orthorhombic MnCoSi [Pnma] by PBEsol+DMFT -> maximum dynamically screened moment of a d shell in the paramagnetic state 2.933 Bohr magnetons, largest instantaneous d-shell moment m_inst 3.226 Bohr magnetons
SrRuO₃ [I4/mcm, tetragonal] by BEEF-vdW -> atomic volume 13 Å3/atom; vs measured: SrRuO3 (Pnma): volume 12.08 Å³/atom (diffraction)